Computed values

r2SCAN predicts that LaInO$_{3}$ (P6$_{3}$/mmc) (-1.2% biaxial strain in the (0001) plane) has a volume of 16 A^3/atom. Measurements on unstrained LaInO3 (Pnma) find a volume of 13.97 Å³/atom (295 K, diffraction).

r2SCAN+D3(BJ) predicts that ordered W$_{0.75}$Mo$_{0.25}$S$_{0.5}$Se$_{1.5}$ (P3m1) (+0.75% biaxial strain in the (0001) plane) has a volume of 20 A^3/atom.

GFN1-xTB (tight binding) gives ordered WZrS$_{3.5}$Se$_{0.5}$ (P3m1) (remark: doubtful: it relaxed to a cell whose proportions differ from the given one's by over 8%) a volume of 19 A^3/atom.

PBEsol predicts that MgAl (Pmmm) has a volume of 19 A^3/atom.

AM05 gives Pb5SnS5Se (P3m1) (+3.6% biaxial strain in the (0001) plane) a volume of 27 A^3/atom.

SCAN predicts that IrPdSi (F-43m) has a volume of 15 A^3/atom.

PBEsol predicts that ScZn$_{2}$ (P6/mmm) has a volume of 17 A^3/atom.

PBEsol predicts that Rb2Au2Se3S (Amm2) has a volume of 28 A^3/atom.

LDA gives WNi$_{2}$ (P6/mmm) a volume of 12 A^3/atom.

r2SCAN+D3(BJ)-ATM predicts that YAgSSe (P2$_{1}$) has a volume of 23 A^3/atom.

PBEsol predicts that AgLa$_{2}$Zn$_{3}$Al$_{4}$ (P$\bar{4}$m2) has a volume of 20 A^3/atom.

HSE06 gives NaNiO$_{2}$ (P2$_{1}$/c) a volume of 10 A^3/atom. Experiment gives NaNiO2 (C2/m) a volume of 9.98 Å³/atom (diffraction).

r2SCAN predicts that Ba$_{3}$S$_{2}$Te (P$\bar{3}$m1) has a volume of 36 A^3/atom.

r2SCAN predicts that HfTi$_{2}$GeO$_{8}$ (Pmmm) has a volume of 11 A^3/atom.

HSE06 gives InAl2GaAs2Sb2 (Pm) (+0.75% biaxial strain in the (010) plane) a volume of 28 A^3/atom.

HISS gives Rb$_{5}$AgO$_{2}$Te (P4/mmm) a volume of 34 A^3/atom.

LDA predicts that Cs4OCl2 (I4/mmm) has a volume of 36 A^3/atom.

PBEsol gives AgCuTl2S4 (I-4) a volume of 23 A^3/atom.

HSE06 predicts that W$_{3}$V (Fm$\bar{3}$m) has a volume of 15 A^3/atom.

WC gives Ba$_{3}$SnO (Imma) a volume of 32 A^3/atom. As measured, Ba3SnO (Pm-3m) has a volume of 32.34 Å³/atom (diffraction).

r2SCAN gives Ta5Pt (Cmmm) a volume of 17 A^3/atom.

r2SCAN predicts that ZnSnO$_{3}$ (Amm2) has a volume of 17 A^3/atom.

r2SCAN gives La$_{2}$Si$_{2}$O$_{7}$ (C2/m) a volume of 15 A^3/atom. When La2Si2O7 (P-1) is measured, the volume is 13.17 Å³/atom (diffraction).

r2SCAN+rVV10 gives Ni$_{2}$Ge (P6$_{3}$/mmc) (-1% biaxial strain in the (11-20) plane) a volume of 11 A^3/atom.

r2SCAN predicts that NbRuIrCo (Pmmm) (+0.8% biaxial strain in the (001) plane) has a volume of 14 A^3/atom.

r2SCAN gives Sr2PtSe (P4/mmm) a volume of 30 A^3/atom.

HSE06 predicts that Zr$_{2}$V$_{2}$CN (P2/m) has a volume of 13 A^3/atom.

r2SCAN predicts that 3C-BaOsO$_{3}$ has a volume of 13 A^3/atom.

LDA predicts that Cs$_{2}$HgGeSe$_{4}$ (I$\bar{4}$2m) (-3.6% uniaxial strain along [110]) has a volume of 30 A^3/atom.

r2SCAN predicts that CsCl-type RuSi (Pm-3m) has a volume of 12 A^3/atom.

LDA predicts that TiIrCoGe (I$\bar{4}$m2) (+2% uniaxial strain along [001]) has a volume of 13 A^3/atom.

MS1 predicts that NbRuSi (P$\bar{6}$m2) (+2% biaxial strain in the (10-10) plane) has a volume of 15 A^3/atom.